{"formula": "SnCdAu10", "sg": "C2", "case": "(001) plane strained biaxially by -1.5%", "xc": "GGA-PBE", "atomic volume [Å³ per atom]": 18.7}
{"formula": "Ti2CS", "sg": "P6_3/mmc", "case": "under 4 GPa pressure", "xc": "GGA-PBE", "volumetric change [%]": -2.119}
{"formula": "AlGaN2", "sg": "P3m1", "case": "under biaxial strain of -2.4% in the (11-20) plane, other dimensions fixed", "xc": "GGA-PBEsol", "theoretical bandgap energy [eV]": 2.94}
{"formula": "TiSiO4", "sg": "Pmma", "xc": "PBE+U", "atomic volume [Å³ per atom]": 20.9}
{"formula": "ZrHfSe6", "case": "2D slab, biaxially strained in plane by +3%", "xc": "r²SCAN", "remark": "doubtful", "ionization potential [eV]": 5.67}
{"formula": "Mo3WN4", "sg": "P3m1", "case": "6% unlike-species pairs, P3m1 ordering", "xc": "GGA-PBE", "electronic density of states near the Fermi level (within about 0.4 eV) [states/eV per atom]": 0.378}
{"formula": "GeS2", "sg": "Ibam", "case": "(001) plane strained biaxially by +2.4%", "xc": "r2SCAN+D3(BJ)", "a-axis length [angstrom]": 6.081, "b-axis lattice constant [angstrom]": 9.130, "lattice parameter c [angstrom]": 5.852, "theoretical density [g/cm^3]": 2.795, "avg. NN distance r_NN [angstrom]": 2.228, "smallest first-neighbour distance of germanium [angstrom]": 2.228, "experiment": "unstrained GeS2 (phase not stated): density = 2.94 g/cm³ (287 K)"}
{"formula": "Zn3HgSe2Te2", "sg": "Pmm2", "xc": "PET-MAD-S 1.6+D3(BJ) (machine-learned potential)", "atomic volume [Å³ per atom]": 26.7}
{"formula": "R8 Si", "case": "(0001) plane strained biaxially by -0.5%", "xc": "GGA-PBEsol", "ΔE vs. the undeformed cell [meV per atom]": 0.566, "avg. in-plane stress (+ = tension) [GPa]": -0.996}
{"formula": "wurtzite CdS", "sg": "P6_3mc", "case": "lattice fixed to that of HgS", "xc": "GGA-PBEsol", "m_h* (harmonic average over directions) [mₑ]": 0.312, "experiment": "unstrained CdS (P63mc): hole mass = 0.8 m_e (300 K)"}
{"formula": "Sb3N5", "sg": "Cmcm", "case": "-1.2% [001] uniaxial strain", "xc": "GGA-PBEsol", "a-axis length [angstrom]": 4.035, "b-axis lattice constant [angstrom]": 10.58, "lattice parameter c [angstrom]": 10.24, "theoretical density [g/cm^3]": 6.611, "avg. NN distance r_NN [angstrom]": 2.058, "smallest first-neighbour distance of nitrogen [angstrom]": 2.001}
{"formula": "CrCuO2", "sg": "R-3m", "xc": "LDA", "remark": "not the ground state", "largest atomic spin magnetic moment [μB]": 2.748, "experiment": "ordered moment = 2.8 μB (single crystal, for Cr, 5 K, neutron diffraction)"}
{"formula": "V2CdP4O14", "sg": "P-1", "xc": "GGA-PBE", "atomic volume [Å³ per atom]": 12.4, "experiment": "volume = 11.79 Å³/atom (diffraction)"}
{"formula": "TiHf3C4", "sg": "Pmmm", "xc": "PET-OMAD-S (machine-learned potential)", "E_f [eV atom⁻¹]": -0.95}
{"formula": "Li3FeN2", "sg": "Ibam", "case": "at 12 GPa", "xc": "GGA-PBEsol", "maximum distance from N to its first-shell neighbors [angstrom]": 2.037, "volumetric change [%]": -8.526}
{"formula": "MnCuAs", "sg": "Pmm2", "case": "(001) plane strained biaxially by +0.5%", "xc": "GGA-PBE", "electronic density of states near the Fermi level (within about 0.2 eV) [states/eV per atom]": 0.622, "spin polarisation near the Fermi level [%]": 11.48, "largest atomic spin magnetic moment [μB]": 3.165, "experiment": "MnCuAs (Pnma): ordered moment = 4.3 μB (for Mn, give or take 0.2, at 6 K, by neutron diffraction, on a single crystal of Cu₀.₉₈Mn₀.₉₆As)"}